Computed values

We ran r²SCAN on a (10-11)-oriented surface of Ag7Cu2 (R-3, #148) (film 8.3 angstroms in thickness) and found that its calculated bandgap energy is 0.00 eV.
We ran SevenNet-l3i5 (machine-learned potential) on the V_{N}[0] defect (site 2 of 8) in InGa4Al3N8 (Cm, #8) (32-site supercell, all Δμ = 0 relative to the elemental phases) and found that its E_f is 5.82 eV.
When the Ca_{Y}[0] defect in SrCa2YPt (P4/mmm, #123) (30-site supercell, all Δμ = 0 relative to the elemental phases) is calculated with PET-MAD-S 1.6 (machine-learned potential), the E_f is -0.14 eV.
When a (11-20)-oriented surface of SrLaAsS (R3m, #160) (film 8.6 angstroms in thickness) is calculated with SCAN+rVV10, the calculated lowest direct bandgap is 1.328 eV.
When Ru3Co3Ge2Si4 (Amm2, #38) is calculated with AM05, the near-Fermi-level density of states (DOS, window half-width ≈ 0.4 eV) is 0.596 states/eV per atom, the degree of spin polarisation around EF is 0.30 % and the max. atomic spin moment ms is 0.626 Bohr magnetons.
We ran PBEsol+DMFT on CaMn2C2 (Fddd, #70) and found that its maximum PM-phase persistent d-shell moment is 0.670 Bohr magnetons, its maximum short-time (τ = 0) d-shell moment is 1.971 Bohr magnetons and its m*/m_band is 1.764.
We ran HSE06 on a (110)-oriented surface of ordered InAs0.5Sb0.5 (Pmc21, #26) (film 7.7 angstroms in thickness) and found that its calculated bandgap energy is 1.35 eV. In the lab, InAs0.5Sb0.5 (alloy, zinc blende, F-43m) shows a band gap of 0.11 eV (film, 5 K, magneto-infrared transmission).
We ran PBEsol on Ni2Al (Pnma) and found that its mean atomic volume is 11.2 Å³ per atom.